At the vdW-DF2 level, CeSeF (space group #129) shows a volume of 21.7 Å3/atom. At the WC level, CdSiF6 (space group R-3) shows a volume of 11.9 Å3/atom. According to r2SCAN, Ta<sub>4</sub>N<sub>5</sub> (space group #87) (under uniaxial strain of -3% in the [100] direction) has a volume of 11.0 Å3/atom. At the PBEsol level, BiNiO3 (space group R-3c) shows a volume of 10.9 Å3/atom. At the PBEsol level, Ga<sub>2</sub>CaSr<sub>2</sub>P<sub>4</sub> (space group #1) shows a volume of 23.4 Å3/atom. At the PET-OMat-S (machine-learned potential) level, Mg3BN3 (space group P63/mmc) shows a volume of 12.7 Å3/atom. In the lab, Mg3BN3 (P63/mmc) shows a volume of 12.46 Å³/atom (diffraction). According to HSE06, ZnMg<sub>5</sub> (space group #51) has a volume of 21.5 Å3/atom. According to PET-OMat-S (machine-learned potential), Zn<sub>8</sub>Ag<sub>3</sub> (space group #12) has a volume of 15.6 Å3/atom.